## CdNa2S2Se2Sn in No. 5
MACE-MPA-0 (machine-learned potential) results
volume: 29.5 Å³ per atom

## InGa5N5Sb in P3m1
GGA-PBEsol results
density of states within about 0.4 eV of the Fermi level: 0.126 states/eV per atom

## ordered PbSe0.8Te0.2 in No. 166, +2% biaxial strain in the (0001) plane
SevenNet-0 (machine-learned potential) results
remark: without LO-TO splitting
highest zone-center phonon: 133 cm⁻¹

## Ta3V in No. 123
PBEsol+DMFT results
calculated band gap: 0.00 eV

## ordered NiGa0.5Al0.5 in No. 225
HSE results
density of states within about 0.2 eV of the Fermi level: 0.301 states/eV per atom
mean Fermi velocity: 10.08 10⁵ m/s

## V2WRu in Fm-3m, at 3 GPa
GGA-PBEsol results
density of states within about 0.2 eV of the Fermi level: 0.568 states/eV per atom
mean Fermi velocity: 3.268 10⁵ m/s

## S2Sb2SnTe2 in No. 160
r2SCAN+rVV10 results
volume: 28.3 Å³ per atom

## GeHfO8Pb2 in No. 44
r²SCAN results
remark: without LO-TO splitting
highest zone-center phonon: 750 cm⁻¹

## rutile vanadium dioxide in No. 136
GGA-PBEsol results
remark: without LO-TO splitting
highest zone-center phonon: 696 cm⁻¹
measured: VO2 (low-temperature phase, P21/c): highest zone-centre phonon 710 cm⁻¹ (infrared-active, E perpendicular to a_m, infrared spectroscopy)

## Be2CdPbSe4 in No. 82
PET-OMat-S (machine-learned potential) results
elastic constant C44: 16.73 GPa
Poisson's ratio (Hill average): 0.432
longitudinal speed of sound in a polycrystal: 3.219 km/s
transverse speed of sound in a polycrystal: 1.116 km/s
elastic Debye temperature: 130.3 K

## ordered Ta0.5Nb0.5Au5 in No. 12
r²SCAN results
formation energy: 0.05 eV per atom

## SiSSe in Ima2, at 4 GPa
HSE06+D3 results
remark: without LO-TO splitting
highest zone-center phonon: 613 cm⁻¹

## AsFe3Pt3Sb2 in No. 174
PBEsol+SOC results
density of states within about 0.2 eV of the Fermi level: 0.846 states/eV per atom
largest spin moment on one atom: 2.712 μB
largest orbital moment on one atom, in size: 0.063 μB

## Cr2Zr in No. 227, on the lattice of TaCr2
SevenNet-l3i5 (machine-learned potential) results
remark: without LO-TO splitting
highest zone-center phonon: 420 cm⁻¹

## silver metaborate in No. 12
N12 results
electron effective mass: 0.74 electron masses

## Ge2NbSi2Ti3 in No. 6
HSE results
remark: doubtful: it includes the strain energy of another functional's geometry
formation energy: -0.66 eV per atom

## BS3Sc4 in No. 65
PET-MAD-S 1.6 (machine-learned potential) results
volume: 17.3 Å³ per atom

## NaLuRuH6 in F-43m
r²SCAN results
calculated band gap: 3.01 eV

## Ga2AlP2As in I-4m2, -2.25% biaxial strain in the (001) plane
LDA results
calculated smallest direct gap: 1.500 eV

## BaBi2Pd in No. 63
optB88-vdW results
remark: doubtful: it includes the strain energy of another functional's geometry
formation energy: -0.56 eV per atom

## Ba3S9SrTa2 in No. 164
r²SCAN results
remark: without LO-TO splitting
highest zone-center phonon: 456 cm⁻¹

## Au3RbSi in No. 160, +0.5% biaxial strain in the (11-20) plane
GGA-PBEsol results
lowest optical phonon at the zone centre (negative if imaginary): 38.14 cm⁻¹

## CaMg3O4 in No. 65
PET-MAD-S 1.6 (machine-learned potential) results
mean lattice thermal conductivity at 300 K: 14.71 W/(m K)
mean lattice thermal conductivity at 300 K with a single isotope of each element: 15.06 W/(m K)

## InMgSc2 in No. 63
GGA-PBEsol results
remark: without LO-TO splitting
highest zone-center phonon: 286 cm⁻¹

## Ba2PbSiZn2 in No. 187
HSE results
formation energy: -0.43 eV per atom

## Cd2MgSeTe2 in No. 44
GW (G0W0@r2SCAN) results
calculated band gap: 2.16 eV

## Ag3SbS2Te2 in C2
HSE results
calculated band gap: 0.79 eV

## C3Si2Ta in No. 156
GGA-PBEsol results
calculated band gap: 0.00 eV

## ordered Al1.5Ga0.5SSe2 in No. 8
HSE results
remark: doubtful: it includes the strain energy of another functional's geometry
energy of mixing from Ga2SSe2 and Al2SSe2 in the I41md structure: 1.281 meV/atom

## HgTe3Zn2 in No. 156
r²SCAN results
volume: 30.8 Å³ per atom

## copper(III) fluoride in No. 12, -1.6% biaxial strain in the (001) plane
r2SCAN+D3(BJ) results
magnetic moment: 0.50 μB per atom

## silicon carbide in No. 24, at 15 GPa
non-SCC DFTB (tight binding) results
volume: 11.2 Å³ per atom
measured: SiC (R3m) at ambient pressure: volume 10.35 Å³/atom (diffraction)